Computed values

According to r2SCAN, the Ta-Mo-Mn compound Ta5MoMn4 (space group P4/mmm, No. 123) has an average volume per atom of 14.7 A^3/atom.

In experiments on C3H2F3N3S (P21/c), the volume is 12.71 Å³/atom (120 K, diffraction). At the r²SCAN+rVV10 level, C3H2F3N3S (space group P2_1/c, No. 14) shows an average volume per atom of 12.0 A^3/atom.

At the r2SCAN level, the yttrium silver silicide Y3Ag4Si4 (space group Immm, No. 71) shows an average volume per atom of 19.2 A^3/atom.

At the r²SCAN+U+rVV10 level, TlAuVCl6 (space group P1) shows an average volume per atom of 26.4 A^3/atom.

At the r²SCAN+rVV10 level, C15H17ClCuN2O2 (space group P-1, No. 2) shows an average volume per atom of 9.2 A^3/atom.

According to r2SCAN, the Y-Mg-Co compound YMg2Co (space group Cmcm, No. 63) has an average volume per atom of 21.1 A^3/atom.

According to r²SCAN+rVV10, the cesium lead neptunium sulfide Cs3PbNp3S8 (space group R-3m, No. 166) has an average volume per atom of 31.5 A^3/atom.

According to r2SCAN, the Sc-Ru-Ir-Ga compound Sc2RuIrGa4 (space group Amm2, No. 38) has an average volume per atom of 16.6 A^3/atom.